{"formula": "LaPdSn", "sg": "P63/mmc", "xc": "PBEsol", "formation enthalpy [eV per atom]": -0.88}
{"formula": "sulfate of potash", "sg": "I4/mmm", "xc": "PBEsol", "formation enthalpy [eV per atom]": -1.10, "experimental value": "K2SO4 (arcanite, Pnma): formation enthalpy = -1437.8 kJ/mol (298 K)"}
{"formula": "Ti₂NAs", "sg": "P6₃/mmc", "xc": "PBEsol", "volume per atom [A^3/atom]": 12.5}
{"formula": "NbMo", "sg": "Cmmm", "xc": "r2SCAN", "mass per unit volume [g/cc]": 9.406, "average nearest-neighbour interatomic distance [Å]": 2.770, "a-axis length [Å]": 3.222, "lattice parameter b [Å]": 4.593, "c [Å]": 4.506, "mean distance between the niobium site and the 8 closest atoms [Å]": 2.787}
{"formula": "aluminum antimonate", "sg": "P2₁/c", "xc": "LDA", "remark": "doubtful: it includes the strain energy of another functional's geometry", "formation enthalpy [eV per atom]": -2.47}
{"formula": "ScRhTe", "sg": "F-43m", "xc": "PBEsol", "formation enthalpy [eV per atom]": -1.09}
{"formula": "Ni₂Co₃Pd", "sg": "P-6m2", "case": "(11-20) in-plane biaxial strain of -1.5%", "xc": "PET-OMat-S (machine-learned potential)", "volume per atom [A^3/atom]": 11.5}
{"formula": "AgLaYAl", "sg": "F-43m", "xc": "PBEsol", "remark": "without LO-TO splitting", "highest-frequency Γ mode without LO–TO splitting [cm^-1]": 211}
{"formula": "Zr₆Al₂GaC₃", "sg": "C2/m", "case": "(001) in-plane biaxial strain of -2%", "xc": "PBEsol", "density of states within about 0.4 eV of the Fermi energy [states/eV per atom]": 0.444, "ΔE vs. the undeformed cell [meV per atom]": 12.51, "average in-plane normal stress (+ tensile, − compressive) [GPa]": -5.956}
{"formula": "Ge₃C", "sg": "R-3m", "case": "(0001) in-plane biaxial strain of +0.8%", "xc": "MACE-MPA-0 (machine-learned potential)", "lowest optical phonon frequency at Γ (imaginary shown as negative) [cm^-1]": 32.60}
{"formula": "L10 FePt", "sg": "P4/mmm", "xc": "r2SCAN+rVV10", "density of states within about 0.2 eV of the Fermi energy [states/eV per atom]": 0.602, "Fermi-surface average of vF [10⁵ m/s]": 5.431, "spin polarization near EF [%]": -53.96, "maximum local spin moment [Bohr magnetons]": 3.268, "experimental value": "ordered moment = 2.8 μB (for Fe, by neutron diffraction, on a bulk sample)"}
{"formula": "rubidium hydrogen sulfide", "sg": "P2₁/m", "case": "(010) in-plane biaxial strain of -0.75%", "xc": "r2SCAN+D3(BJ)-ATM", "theoretical smallest direct gap [eV]": 3.751}
{"formula": "ordered In₀.₇₅Ga₀.₂₅P₀.₂₅Sb₀.₇₅", "sg": "Pm", "xc": "PBEsol", "remark": "without LO-TO splitting", "highest-frequency Γ mode without LO–TO splitting [cm^-1]": 283}
{"formula": "ordered Mg₀.₅Zn₀.₅O", "sg": "P-6m2", "xc": "HSE06", "theoretical smallest direct gap [eV]": 3.648, "experimental value": "Mg0.5Zn0.5O (alloy, P63mc): band gap = 4.5 eV (film)"}
{"formula": "nickel monoboride", "sg": "I4₁/amd", "xc": "LDA", "formation enthalpy [eV per atom]": -0.28, "experimental value": "NiB (orthorhombic, Cmcm): formation enthalpy = -46.4 kJ/mol, or -0.24 eV/atom (298 K)"}
{"formula": "Pt3In4", "sg": "R-3m", "xc": "r2SCAN", "formation enthalpy [eV per atom]": -0.53}